Computed values

* Zr2AlC MAX phase (P63/mmc), -3% biaxial strain in the (0001) plane: r2SCAN+rVV10 density of states within about 0.2 eV of the Fermi energy 0.351 states/eV per atom
* rhombohedral In$_{4}$P$_{2}$AsBi (R3m, rhombohedral): SevenNet-l3i5 (machine-learned potential) (remark: without LO-TO splitting) ω$_{max}$(Γ) 314 cm-1
* monoclinic Sn$_{2}$GeSi (Cm, monoclinic): PET-OMat-S (machine-learned potential) volume 29 Å3/atom
* InTeI (P21/c): GLLB-SC average electron effective mass 1.29 m_e
* monoclinic W$_{2}$Mo$_{2}$S$_{3}$Te$_{5}$ (Pm, monoclinic), +0.75% strain applied along the [100] axis: PET-MAD-S 1.6+D3(BJ) (machine-learned potential) ΔE vs. the undeformed cell 0.532 meV per atom, uniaxial stress (tension positive) 0.975 GPa
* tetragonal calcium fluoride CaF$_{2}$ (P4$_{2}$/mnm, tetragonal), under biaxial strain of +3.6% in the (001) plane: DFT (PBE) static dielectric constant κ 7 [experimental value: unstrained CaF2 (fluorite, Fm-3m): static permittivity 6.8 (298 K, colourless)]
* tetragonal cesium lithium indium bromide Cs$_{2}$LiInBr$_{6}$ (P4/mmm, tetragonal), P4/mmm-ordered, unlike-pair fraction 33%: DFT (PBEsol) volume 33 Å3/atom
* tetragonal Pb$_{2}$CdSeTe$_{2}$ (I4mm, tetragonal), under biaxial strain of +2% in the (001) plane: DFT (r2SCAN) ΔE vs. the undeformed cell 7.324 meV per atom, average in-plane stress (tensile positive) 1.889 GPa
* wurtzite GaP (P63mc), +2.4% uniaxial strain along [11-20]: DFT (r2SCAN) volume 21 Å3/atom [experimental value: unstrained GaP (F-43m): volume 20.24 Å³/atom (diffraction)]
* YIn4N5 (Immm): MACE-MPA-0+D3(BJ) (machine-learned potential) formation energy from the elements -0.3 eV per atom
* Sb$_{2}$AsPSe$_{8}$, sheet: DFT (r2SCAN) mean nearest-neighbour (NN) spacing 2.318 Å, out-of-plane distance between the outermost atoms 4.419 Å, lattice parameter a 6.111 Å, cell length b 8.989 Å, average distance from the Se site to its first coordination shell 2.278 Å
* tetragonal lutetium tantalum oxide LuTaO$_{4}$ (I$\bar{4}$m2, tetragonal): DFT (PBEsol) bulk modulus B 175 GPa